DFT results

Task: estimate the DFT-LDA result for the (111) surface plane of diamond (C) (H-passivated thin film, t = 10.3 Å).
Answer: surface formation energy with respect to the bulk and H2 molecules -1.064 J/m²

Task: estimate the SevenNet-l3i5 (machine-learned potential) result for hcp Fe.
Answer: V/N 10.3 A^3/atom
Measurements on Fe (Im-3m) find a volume of 11.78 Å³/atom (298 K, diffraction).